Computed values

CsCl-type cobalt monosilicide (space group Pm-3m, No. 221) by revPBE -> formation energy -0.33 eV per atom; vs measured: CoSi (FeSi type, P213): formation enthalpy -24 kcal/mol, or -0.52 eV/atom
Na2WO4 (space group Fd-3m), -4.5% uniaxial strain along [111] by r²SCAN -> volume 13.2 Å³ per atom; vs measured: unstrained Na2WO4 (Fd-3m): volume 13.59 Å³/atom (298 K, diffraction)